Computed values

Experiment gives MoSSe (P3m1) a band gap of 1.96 eV (film, 1 layer, 13 K, scanning tunnelling spectroscopy). With rVV10, we obtain for a neutral Se-on-S antisite defect in orthorhombic MoSSe in Pnma (24-atom simulation cell) a computed widest gap in the density of states around EF of 0.800 eV and a computed occupied-unoccupied gap of 0.800 eV.
Calculations on tetragonal GeSiO4 in I4_1md with PBEsol yield a computed widest gap in the density of states around EF of 3.008 eV and a computed occupied-unoccupied gap of 3.008 eV.